We ran r2SCAN on Mo2Co in I4/mcm and found that its magnetic moment is 0.00 μB/atom. When PtNb12Ge3 in Fm-3, #202 is calculated with r2SCAN, the magnetic moment is 0.00 μB/atom. When CrAcS3 in Pnma, #62 is calculated with HSE06, the magnetic moment is 0.00 μB/atom. We ran r²SCAN+rVV10 on GeAs2Se4 in R-3m, #166 and found that its magnetic moment is 0.00 μB/atom. We ran r²SCAN+D4 on Bi4As4O11S in P-1 and found that its magnetic moment is 0.00 μB/atom. We ran r2SCAN on Al2CaS3 in C2/m, #12 and found that its magnetic moment is 0.00 μB/atom. When ZrHf2O3N2 in Cmcm, #63 is calculated with r2SCAN, the magnetic moment is 0.00 μB/atom. We ran r2SCAN on GeSi3C4 in P-4m2 and found that its magnetic moment is 0.00 μB/atom. We ran r2SCAN on Sn6TiO8 in F-43m, #216 and found that its magnetic moment is 0.00 μB/atom. When Zr5Ge3 in P63/mcm, #193 is calculated with r2SCAN, the magnetic moment is 0.00 μB/atom. When ZrSnO4 in Pmmm is calculated with HSE06, the magnetic moment is 0.00 μB/atom. We ran r²SCAN+rVV10 on (C2H6)(CH4)(HCl)2(PCl2F) in P-1, #2 and found that its magnetic moment is 0.00 μB/atom. When MnSi (P213) is measured, the net moment is 0.2 μB/atom (at 5 K, from the saturated magnetisation, on a single crystal). When B20 MnSi in P213 is calculated with r2SCAN, the magnetic moment is 1.01 μB/atom. When La438 (La4Ni3O8) in I4/mmm, #139 is calculated with r²SCAN+U, the magnetic moment is 0.00 μB/atom. When ZnCuTlI4 in I222, #23 is calculated with r2SCAN, the magnetic moment is 0.00 μB/atom. We ran HSE06 on Al2Zn3As4 in Amm2, #38 and found that its magnetic moment is 0.00 μB/atom. When MgBi2Y6CaSe6 in Fm-3m, #225 is calculated with r²SCAN+rVV10, the magnetic moment is 0.00 μB/atom. When Sn2In11Mg2Y3N18 in P3, #143 is calculated with r2SCAN, the magnetic moment is 0.00 μB/atom. When ZnAg2SiTe4 in Pmn21, #31 is calculated with r2SCAN, the magnetic moment is 0.00 μB/atom. When Tc6MoC in R-3, #148 is calculated with r2SCAN, the magnetic moment is 0.00 μB/atom. We ran r2SCAN on Al4Au8Y in I4/mmm, #139 and found that its magnetic moment is 0.00 μB/atom. When Bi3NaS5 in P-1, #2 is calculated with r²SCAN+rVV10, the magnetic moment is 0.00 μB/atom. We ran r2SCAN on Ni6Dy3CaP6O2 in P4mm, #99 (remark: 4f moments left out) and found that its magnetic moment is 0.00 μB/atom. When Pd4Lu5La3 in P4/mmm, #123 is calculated with r2SCAN, the magnetic moment is 0.00 μB/atom.